In experiments on Gd3Ga5O12 (Ia-3d), the band gap is 5.7 eV (garnet, 298 K). According to PBE+D3, GGG (Gd3Ga5O12) in Ia-3d has a computed E_g of 3.3 eV.
When Cu2O(SO4) (C2/m) is measured, the volume is 11.94 Å³/atom (diffraction). At the revPBE level, dolerophanite (copper(II) oxysulfate) shows a V/N of 13 Å³ per atom.
Experimentally, LiAl (Fd-3m) has a formation enthalpy of -48.6 kJ/mol (experimental value quoted from Barin's thermochemical tables). At the PBE0 level, B32 lithium aluminide shows a heat of formation of -0.2 eV per atom.
In experiments on Sb2Te3 (R-3m), the bulk modulus is 36.1 GPa (alpha, rhombohedral, powder, equation of state from earlier experiments). According to r²SCAN+rVV10, Reuss's bound, as under hydrostatic pressure, rhombohedral Sb2Te3 in R-3m has a bulk elastic modulus of 28 GPa.
According to DFT-PBEsol, lanthanum dititanate (La2Ti2O7) in P2_1 has a heat of formation of -3.4 eV per atom.
Measurements on YbS (Fm-3m) find a = 5.694 Å. At the revPBE+D3 level, rock-salt ytterbium(II) sulfide shows an a of 5.466 Å.
In experiments on SiAs2 (Pa-3), the volume is 18.21 Å³/atom (diffraction). According to DFT (r2SCAN), pyrite-type silicon diarsenide has a V/N of 18 Å³ per atom.
In experiments on Fe2MnSi (Fm-3m), the volume is 10.92 Å³/atom (diffraction). At the OFR2 level, Fe2MnSi in Fm-3m shows a V/N of 11 Å³ per atom.
Measurements on NaOsO3 (Pnma) find a bulk modulus of 152 GPa (orthorhombic perovskite, synchrotron XRD compression to 41 GPa). At the DFT (LDA) level, NaOsO3 in Pnma shows a bulk elastic modulus of 170 GPa.
In the lab, CsSmGeSe4 (P212121) shows a band gap of 2.2 eV (orthorhombic). At the DD-r²SCANH level, CsSmGeSe4 in P2_12_12_1 (on the r2SCAN+rVV10 structure) (remark: 4f levels left out) shows a computed E_g of 3.1 eV.
At the HSE06+D3 level, δ-dinickel silicide shows an elastic tensor component C33 of 418 GPa, an elastic tensor component C44 of 79.7 GPa and an elastic tensor component C66 of 104 GPa.
At the r²SCAN0 level, perovskite KMgF3 in Pm-3m shows a frequency of the highest optical mode at Γ with LO–TO splitting of 579 cm-1.
As measured, TiNiSb (F-43m) has a = 5.878 Å (diffraction). According to DFT (r2SCAN), half-Heusler TiNiSb has an a of 5.921 Å.
According to DFT-PBEsol, CeRu2Si2 in I4/mmm has a spin magnetic moment μ_S on the cerium atom of 0.26 μ_B.
According to MS2, palladium monohydride (PdH) in Fm-3m has a heat of formation of 0.0 eV per atom.
At the DFT (r2SCAN) level, double perovskite Ba2MgWO6 in Fm-3m (remark: of the electrons alone, at long wavelengths) shows a n of 2.05.
In experiments on NbF5 (C2/m), the formation enthalpy is -432 kcal/mol, or -3.12 eV/atom (298 K). At the DFT-PBE level, niobium(V) fluoride (NbF5) in C2/m (remark: it relaxed far from the starting structure) shows a heat of formation of -3.1 eV per atom.
As measured, CoP3 (Im-3) has a formation enthalpy of -64 kcal/mol (298 K). According to BEEF-vdW, with its ensemble's spread, cobalt triphosphide (CoP3) in Im-3 has a heat of formation of -0.4 eV per atom.
According to DFT-PBE, defect chalcopyrite HgGa2Se4 in I-4 has a V/N of 27 Å³ per atom.
When Zr3Au (Pm-3n) is measured, the volume is 20.64 Å³/atom (diffraction). According to vdW-DF-cx, A15 Zr3Au has a V/N of 20 Å³ per atom.
As measured, Ca2CuO3 (Immm) has a band gap of 1.7 eV (electron spectroscopy). According to r²SCANh, Ca2CuO3 in Immm has a computed E_g of 2.7 eV.
According to B3LYP, lithium orthomolybdate (Li2MoO4) in R-3 (remark: of the electrons alone, at long wavelengths) has a n of 1.63 and a n_max − n_min of 0.00735.
Experimentally, CsIO3 (R3m) has a band gap of 4.2 eV (powder). At the QSGW with the vertex level, CsIO3 in R3m (on the r2SCAN structure) shows a computed E_g of 6.0 eV.
According to DFT-PBEsol, scheelite strontium tungsten oxide in I4_1/a has a computed E_g of 4.4 eV.
According to PBE0, Li2PbGeS4 in I-42m has a computed E_g (direct) of 3.76 eV.
At the revPBE level, L12 CoPt3 shows a bulk elastic modulus of 218 GPa.
According to revTPSS, O'3-sodium nickel dioxide in C2/m has a heat of formation of -1.1 eV per atom.
According to PBE+D3, zincochromite (zinc chromite) (remark: the highest polar mode's) has a zone-center transverse-optic mode frequency ω_TO of 592 cm-1.
In the lab, Ni4B3 (Pnma) shows a formation enthalpy of -179.1 kJ/mol (orthorhombic, 298 K). According to PET-OMat (a learned potential that was trained on PBE), at its own relaxed structure and not DFT's, o-Ni4B3 has a heat of formation of -0.3 eV per atom.
According to G0W0@r²SCAN, barium manganese trioxide (BaMnO3) in P6_3mc (on the r2SCAN+U structure) has a computed E_g of 3.9 eV.
In the lab, YF3 (Pnma) shows a volume of 11.96 Å³/atom (diffraction). At the BEEF-vdW level, orthorhombic yttrium(III) fluoride in Pnma shows a V/N of 13 Å³ per atom.
According to r²SCAN, corrected for spin-orbit coupling, KAg2SbS4 in I-42m has a heat of formation of -0.5 eV per atom.